* FeTaTe3 (P21/m): r2SCAN+D3(BJ) mean distance from Te to its 3 nearest neighbours 2.727 Å
* rhombohedral Mg4ZnSe5 (R3m, #160), at 6 GPa: r2SCAN (remark: without LO-TO splitting) highest zone-center phonon frequency 373 cm-1
* orthorhombic Sr2SnO3Se (Ama2, #40): PBEsol lowest optical phonon at the zone centre (negative if imaginary) -60.03 cm⁻¹
* tetragonal Ca2AlC4 (I4/mmm, #139): HSE06 calculated band gap 0.00 eV
* monoclinic GeSn4C (Cm, #8): HSE06 bulk modulus 64 GPa
* tetragonal Sr3PtO4 (I4/mmm, #139), on the lattice of Ba3PtO4: HSE06 calculated band gap 3.00 eV
* monoclinic HfZr3O8 (Pm, #6): HSE06 (remark: doubtful: it includes the strain energy of another functional's geometry) energy of mixing from HfO2 and ZrO2 in the Pnma structure 0.525 meV/atom
* hexagonal ZrAuIn (P6_3mc, #186): r2SCAN density of states within about 0.2 eV of the Fermi level 0.262 states/eV per atom, energy relative to the F-43m structure 76.27 meV/atom
* CaNi2LiZn2 (P-3m1): r2SCAN (remark: without LO-TO splitting) highest zone-center phonon frequency 384 cm-1
* Sc7InN8 (I4/mmm): PBEsol bulk modulus 208 GPa
* Y2In2GaN5 (R-3m): PBEsol lowest optical phonon at the zone centre (negative if imaginary) 61.87 cm⁻¹
* rhombohedral Pb2SSe (R-3m, #166): PBEsol volume 27.0 Å³/atom
* rhombohedral Cd4S3Te (R3m, #160): r2SCAN+SOC formation energy -0.72 eV/atom
* B2 CoFe (Pm-3m, #221), +1.2% biaxial strain in the (110) plane: HSE06 volume 12.0 Å³/atom; vs lab value: unstrained CoFe (Pm-3m): volume 11.66 Å³/atom (diffraction)
* orthorhombic Sc3VO4Br4 (Fmm2, #42), at 6 GPa: rVV10 (remark: without LO-TO splitting) highest zone-center phonon frequency 673 cm-1
* cubic CdO (Fm-3m, #225): AM05 density of states within about 0.2 eV of the Fermi level 0.237 states/eV per atom, mean Fermi velocity 2.399 10⁵ m/s